PBEsol gives Cs2KRbAu4Se4 in Imm2 an average volume per atom of 33.2 Å³ per atom. PBEsol predicts that CaAl2ZrO6 in R3 has a ΔE_f of -3.19 eV atom⁻¹. PBEsol gives Pd2CuAl in Cmmm a ΔE_f of -0.60 eV atom⁻¹. r2SCAN predicts that orthorhombic Sn2Al2Se3S in Fmm2, #42 (-4.5% uniaxial strain along [010], other dimensions held) has a min. optical phonon freq. at Γ (imag. as negative) of 55.20 cm⁻¹. r²SCAN+rVV10 predicts that trigonal Ti4HfSe10 in P-3m1, #164 (on the lattice of HfZr4Se10) has an average nearest-neighbor distance ⟨d_NN⟩ of 2.624 Å and an avg. NN distance at the Ti site (6 neighbors) of 2.610 Å. HISS predicts that B4P2BiSb in P-4m2 has a stiffness matrix element C13 of 67.68 GPa, a stiffness matrix element C33 of 281.7 GPa, a stiffness matrix element C44 of 137.1 GPa, a Poisson's ratio (Hill) of 0.154, a speed of sound (longitudinal, polycrystalline) of 7.006 km s⁻¹ and a speed of sound (shear waves, polycrystal) of 4.479 km s⁻¹. SOGGA gives orthorhombic NbTaCs2O6 in Amm2, #38 a theoretical smallest direct gap of 3.596 eV. PBEsol gives BeMgSe2 in P-4m2 an average volume per atom of 21.2 Å³ per atom. r²SCAN+rVV10 gives tetragonal CuMgCa in P4/nmm, #129 a near-Fermi-level density of states (DOS, window half-width ≈ 0.2 eV) of 0.535 states/eV per atom. HSE06 predicts that tetragonal Al2BaTe4 in I422, #97 has an average volume per atom of 35.7 Å³ per atom. When Al2BaTe4 (P4/nbm) is measured, the volume is 34.77 Å³/atom (diffraction). HSE06 gives TiZrMo2Si2 in I4mm a min. optical phonon freq. at Γ (imag. as negative) of 146.6 cm⁻¹. WC gives tetragonal AlMn3Cr2 in P4/mmm, #123 a near-Fermi-level density of states (DOS, window half-width ≈ 0.2 eV) of 0.683 states/eV per atom. r2SCAN gives cubic W4TiZr in F-43m, #216 an average volume per atom of 17.8 Å³ per atom. r2SCAN predicts that In3GaAl2As6 in Pmm2 (remark: without LO-TO splitting) has a top zone-centre optical mode of 349 cm⁻¹. LDA predicts that tetragonal Hf2Ge in I4/mcm, #140 (+0.5% uniaxial strain along [110]) has a near-Fermi-level density of states (DOS, window half-width ≈ 0.2 eV) of 0.396 states/eV per atom, an energy relative to the unstrained structure of 0.303 meV per atom and an axial stress under uniaxial loading (tensile positive) of 1.096 GPa. TM predicts that trigonal ZnCaTe2 in P-31m, #162 (remark: doubtful: the cell and its end members may not have kept one structure) has a CaTe–ZnTe mixing energy (P63/mmc endmembers as reference) of 105.9 meV per atom.